DFT results

[r2SCAN+D3(BJ)-ATM] C6H11NO2 [No. 2], +1% uniaxial strain parallel to [010] (remark: doubtful: a label or description may not fit the structure that was computed): hole mass (harmonic mean over directions) = 4.326 m_e, uniaxial stress, positive in tension = 0.206 GPa
[AM05] PdMoSi [No. 62]: density of states within about 0.4 eV of the Fermi level = 0.735 states/eV per atom
[DFT (r2SCAN)] Cu2CdGeTe4 [I-42m], +3% shear strain between [110] and [001]: mean distance to the nearest neighbour = 2.607 Å, shortest distance from Cd to its first shell of neighbours = 2.836 Å, longest distance from Cd to its first shell of neighbours = 2.846 Å
[optB86b-vdW] Ag4RuSc5 [No. 123]: density of states within about 0.2 eV of the Fermi level = 0.824 states/eV per atom
[CHGNet 0.3.0+D3(BJ) (machine-learned potential)] diarsenic tritelluride (As2Te3) [No. 62]: volume = 27.4 Å³ per atom [measured: As2Te3 (C2/m): volume = 28.45 Å³/atom (diffraction)]
[WC] COTe [No. 160]: calculated band gap = 2.80 eV
[rVV10] C18H12N4 [No. 2], -1.5% equibiaxial strain in (001): volume = 10.4 Å³ per atom [measured: unstrained C18H12N4 (P-1): volume = 11.19 Å³/atom (295 K, diffraction)]
[DFT (r2SCAN)] Hg4CdMgS2Se4 [No. 1]: mean electron effective mass = 0.04 electron masses
[DFT-PBEsol] InSiO [R-3m]: formation energy = -0.69 eV per atom
[DFT-PBEsol] CdCa2BaSi2O8 [No. 164] (remark: doubtful): hole mass (harmonic mean over directions) = 2.628 m_e
[rev-vdW-DF2] carbon ditelluride (CTe2) [No. 164]: density of states within about 0.2 eV of the Fermi level = 0.635 states/eV per atom, mean Fermi velocity = 6.754 10⁵ m/s, energy relative to the Pa-3 structure = 108.3 meV/atom
[DFT-PBEsol] Zr4Ir2Co [R-3m], at 16 GPa: volume = 17.2 Å³ per atom
[EV93] Al3Ga2BAs6 [No. 8], +1.2% equibiaxial strain in (010): calculated smallest direct gap = 0.738 eV
[PET-OMat-S (machine-learned potential)] InFeMn6O2 [No. 225]: shear modulus (Hill average) = 26.02 GPa, Young's modulus (Hill average) = 69.52 GPa, elastic constant C11 = 87.54 GPa, elastic constant C12 = 62.04 GPa, elastic constant C44 = 41.80 GPa, Poisson's ratio (Hill average) = 0.336
[rMS-RPBEl] Nb3C4 [Immm], on the lattice of Nb3B4: density of states within about 0.2 eV of the Fermi level = 0.410 states/eV per atom
[LAK] AlGaIn2P4 [No. 160], +1.6% equibiaxial strain in (0001): mean electron effective mass = 0.18 electron masses